We ran r²SCAN on CuCo2 (P-3m1) (remark: doubtful: it includes the strain energy of another functional's geometry) and found that its formation enthalpy is 0.07 eV/atom. We ran PBE+D3(BJ) on BiVTe4 (P-6m2, #187) and found that its mean atomic volume is 26.8 A^3/atom. When PtHg (P4/mmm, #123) is calculated with GGA-PBE (remark: doubtful), the formation enthalpy is 0.07 eV/atom. We ran GGA-PBEsol on K3TaNb2O9 (P4/mmm, #123) and found that its me* is 0.39 mₑ. When Ba2HfTiO6 (P4/mmm) (at 8 GPa) is calculated with GGA-PBE, the mean atomic volume is 13.4 A^3/atom. When a sheet of HfSn2S5Se (-1.5% biaxial strain in its plane) is calculated with HSE06@PBE (remark: doubtful), the valence band maximum below the vacuum level is 6.75 eV. When KNaI2 (R-3m, #166) is calculated with GGA-PBEsol, the formation enthalpy is -1.53 eV/atom. We ran GGA-PBE on RuNbO4 (Cmmm, #65) (+1.5% shear strain between [001] and [010]) and found that its magnetization M is 0.17 μ_B/atom. Experimentally, ZnS (F-43m) has a bulk modulus of 76.9 GPa (sphalerite). When zinc-blende ZnS (F-43m, #216) is calculated with PET-OMat-S+D3(BJ) (machine-learned potential), the K0 is 76 GPa. We ran GFN1-xTB (tight binding) on a freestanding sheet of WMoS4 (-0.75% uniaxial strain in its plane, at right angles to a shortest lattice vector) and found that its theoretical lowest direct bandgap is 1.797 eV. Experiment gives InP (Fm-3m) a bulk modulus of 130 GPa (NaCl, high-pressure phase, extrapolated to zero pressure, ADXD). We ran r²SCAN on rock-salt indium phosphide and found that its K0 is 86 GPa. We ran PET-OMat-S (machine-learned potential) on IrAuAg2 (Pmm2, #25) and found that its formation enthalpy is 0.26 eV/atom. When ScSn2BiO6 (Imm2, #44) is calculated with GGA-PBE, the unit-cell edge length a is 5.983 Å, the unit cell dimension b is 8.270 Å, the unit cell dimension c is 6.250 Å, the ρ_calc is 6.309 g/cm3, the mean nearest-neighbour distance is 2.091 Å and the minimum first-shell distance around O is 1.968 Å. We ran mBJ on lithium bismuthate (LiBiO3) (R-3, #148) and found that its me* is 0.55 mₑ. We ran r²SCAN on SnGa4Se7 (Pc, #7) (-0.5% uniaxial strain along [001]) (remark: doubtful) and found that its harmonic mean of the directional hole effective masses is 1.721 mₑ. When TaVSe2Te2 (P-6m2, #187) (on the lattice of TaNbSe2Te2) is calculated with LDA (VWN), the magnetization M is 0.10 μ_B/atom. We ran GFN1-xTB (tight binding) on a sheet of MoSSe (+1% biaxial strain in its plane) and found that its strain-induced change in total energy is 1.977 meV atom⁻¹ and its average in-plane stress σ2D (+ tensile, − compressive) is 0.972 N/m. When WMoS2Te2 (Cm) (-0.75% biaxial strain in the (100) plane) is calculated with r²SCAN, the me* is 0.55 mₑ. We ran PET-OMAD-S+D3(BJ) (machine-learned potential) on Cd2SeTe (P-4m2, #115) (-2.4% biaxial strain in the (001) plane, other dimensions held) (remark: without LO-TO splitting) and found that its highest phonon wavenumber at q = 0 (without LO–TO splitting) is 200 cm-1. We ran HSE06@PBE on Ag4BN2Cl (P4/mmm, #123) (remark: doubtful: the step to a band edge, which was taken from another method's bands, may not hold here) and found that its theoretical lowest direct bandgap is 1.172 eV. When Ni2OSI2 (Pmm2, #25) is calculated with optB88-vdW, the formation enthalpy is -0.64 eV/atom. When WSi3O8 (C2, #5) is calculated with GGA-PBE, the mean atomic volume is 16.6 A^3/atom. We ran GGA-PBEsol on Tl3BrI2 (P4/mmm, #123) and found that its formation enthalpy is -0.77 eV/atom. When Li2TaSbO6 (R-3, #148) is calculated with AM05, the min. optical phonon freq. at Γ (imag. as negative) is 99.57 cm-1. When BaSnO2 (P4mm, #99) is calculated with r2SCAN+rVV10, the mean atomic volume is 18.0 A^3/atom. When Ge2SiN4 (Cc, #9) (+0.75% biaxial strain in the (001) plane) is calculated with PBE0@PBE, the theoretical band gap Eg is 4.67 eV. We ran HSEsol on SrBiSbO6 (P312, #149) (at 10 GPa) and found that its theoretical lowest direct bandgap is 3.608 eV. We ran GGA-PBEsol on TiTa (Cmmm, #65) and found that its polycrystalline shear wave velocity is 1.965 km s⁻¹ and its Debye temperature from elastic constants is 256.5 K. Experiment gives VRu (Pm-3m) a volume of 13.50 Å³/atom (diffraction). We ran r²SCAN on B2 VRu (Pm-3m, #221) and found that its mean atomic volume is 13.4 A^3/atom. We ran DFT-LDA on a freestanding sheet of ReMoO6 (on the lattice of WMoO6) and found that its mean nearest-neighbour distance is 1.796 Å, its separation of the outermost nuclei along the surface normal is 6.193 Å and its average distance from the Re site to its 5 nearest neighbors is 1.855 Å. In experiments on unstrained GaAs (F-43m), the highest zone-centre phonon is 269.1 cm⁻¹ (polycrystal, 295 K, micro-Raman). We ran RPBE on gallium arsenide (GaAs) (-3% uniaxial strain along [001]) (remark: without LO-TO splitting) and found that its highest phonon wavenumber at q = 0 (without LO–TO splitting) is 248 cm-1. We ran r²SCAN on Cd3Zn2Se5 (R3m, #160) and found that its me* is 0.10 mₑ.